Simulation summary

Within PET-OMat-S (machine-learned potential), Ru4O5 (Cmcm) (remark: without LO-TO splitting) is found to have a highest Γ-point phonon frequency of 529 cm⁻¹.
Pd5Sn (C2/m) was studied in MACE-MPA-0 (machine-learned potential) (remark: without LO-TO splitting), where its highest Γ-point phonon frequency equals 201 cm⁻¹.
Ni3Pt2Ag (Cm) was studied in SevenNet-0 (machine-learned potential) (remark: without LO-TO splitting), where its highest Γ-point phonon frequency equals 231 cm⁻¹.
Within PET-MAD-S 1.6 (machine-learned potential), Cu2Au2Sn (P3m1) (remark: without LO-TO splitting) is found to have a highest Γ-point phonon frequency of 189 cm⁻¹.
Within MACE-MPA-0 (machine-learned potential), Mn3CoSn4 (P4/mmm) (remark: doubtful: it relaxed to a cell whose proportions differ from the given one's by over 8%; without LO-TO splitting) is found to have a highest Γ-point phonon frequency of 140 cm⁻¹.
CO2 (P42/mnm) (at 2 GPa) was studied in PET-MAD-S 1.6+D3(BJ) (machine-learned potential) (remark: without LO-TO splitting), where its highest Γ-point phonon frequency equals 2293 cm⁻¹. In experiments on CO2 (alpha-CO2 (cubic), Pa-3), the highest zone-centre phonon is 2344 cm⁻¹ (film, 65 K, infrared transmission spectroscopy).
ZnSiO3 (Ibam) (+2% uniaxial strain along [001], other dimensions held) was studied in PBEsol (remark: without LO-TO splitting), where its highest Γ-point phonon frequency equals 1044 cm⁻¹.
Within r2SCAN+D3(BJ), CSe2 (P42/mnm) (at 4 GPa) (remark: without LO-TO splitting) is found to have a highest Γ-point phonon frequency of 1305 cm⁻¹.
Within SevenNet-0 (machine-learned potential), Co3PtCu (R3m) (remark: without LO-TO splitting) is found to have a highest Γ-point phonon frequency of 260 cm⁻¹.
MgPb4Zn2Te7 (Imm2) was studied in MACE-MPA-0 (machine-learned potential) (remark: without LO-TO splitting), where its highest Γ-point phonon frequency equals 232 cm⁻¹.
InGaB2N4 (I-42m) was studied in MACE-MPA-0 (machine-learned potential) (remark: without LO-TO splitting), where its highest Γ-point phonon frequency equals 874 cm⁻¹.
MgMo5Se8 (F-43m) was studied in PET-OMat-S (machine-learned potential) (remark: without LO-TO splitting), where its highest Γ-point phonon frequency equals 364 cm⁻¹.
Ag4CuAuNb2Te8 (I-4m2) was studied in PET-OMat-S (machine-learned potential) (remark: without LO-TO splitting), where its highest Γ-point phonon frequency equals 240 cm⁻¹.
Hf2Cu2PbSiAs2 (P-4m2) was studied in PET-OMat-S (machine-learned potential) (remark: without LO-TO splitting), where its highest Γ-point phonon frequency equals 296 cm⁻¹.
Within SevenNet-0 (machine-learned potential), MnRh2In (P4/mmm) (-2% isotropic strain within the (001) plane) (remark: without LO-TO splitting) is found to have a highest Γ-point phonon frequency of 214 cm⁻¹.
Within PBEsol, MnIrP (P-62m) (remark: without LO-TO splitting) is found to have a highest Γ-point phonon frequency of 428 cm⁻¹.
Ca2ScTaO6 (Fm-3m) was studied in SevenNet-0 (machine-learned potential) (remark: without LO-TO splitting), where its highest Γ-point phonon frequency equals 888 cm⁻¹.
RePd7Pt (Imm2) was studied in PET-OMat-S (machine-learned potential) (remark: without LO-TO splitting), where its highest Γ-point phonon frequency equals 209 cm⁻¹.
Within MACE-MPA-0 (machine-learned potential), Y5AsSe4 (Immm) (remark: without LO-TO splitting) is found to have a highest Γ-point phonon frequency of 191 cm⁻¹.
Y4PdAu2Zn (R-3m) was studied in MACE-MPA-0 (machine-learned potential) (remark: without LO-TO splitting), where its highest Γ-point phonon frequency equals 135 cm⁻¹.
Al5MoRh4 (P4/mmm) was studied in PBEsol (remark: without LO-TO splitting), where its highest Γ-point phonon frequency equals 407 cm⁻¹.
Within PBEsol, MoFeIr2 (Pmmm) (remark: not the ground state; without LO-TO splitting) is found to have a highest Γ-point phonon frequency of 239 cm⁻¹.
FeIr4In3 (P4/mmm) was studied in MACE-MPA-0 (machine-learned potential) (remark: without LO-TO splitting), where its highest Γ-point phonon frequency equals 199 cm⁻¹.
TaV6 (I4/mmm) was studied in PBEsol (remark: without LO-TO splitting), where its highest Γ-point phonon frequency equals 275 cm⁻¹.
Within MACE-MPA-0 (machine-learned potential), NaAg2ScCl6 (R3) (remark: without LO-TO splitting) is found to have a highest Γ-point phonon frequency of 264 cm⁻¹.
Within MACE-MPA-0 (machine-learned potential), Ta5Ni (P4/mmm) (remark: without LO-TO splitting) is found to have a highest Γ-point phonon frequency of 161 cm⁻¹.
Within PBEsol, CoGa2Al6 (P-62m) (remark: without LO-TO splitting) is found to have a highest Γ-point phonon frequency of 325 cm⁻¹.
Within PBEsol, MoPd8 (I4/mmm) (remark: without LO-TO splitting) is found to have a highest Γ-point phonon frequency of 220 cm⁻¹.
Within vdW-DF2, AsSeCl (P21/m) (remark: without LO-TO splitting) is found to have a highest Γ-point phonon frequency of 235 cm⁻¹.
Within SevenNet-l3i5 (machine-learned potential), Au6In2Ge (C2/m) (remark: without LO-TO splitting) is found to have a highest Γ-point phonon frequency of 149 cm⁻¹.
Ca2Ag3Ga (R-3m) was studied in HSE06 (remark: without LO-TO splitting), where its highest Γ-point phonon frequency equals 191 cm⁻¹.
Within PET-OMAD-S (machine-learned potential), LiScInAl (Pmmm) (remark: doubtful: it relaxed to a cell whose proportions differ from the given one's by over 8%; without LO-TO splitting) is found to have a highest Γ-point phonon frequency of 358 cm⁻¹.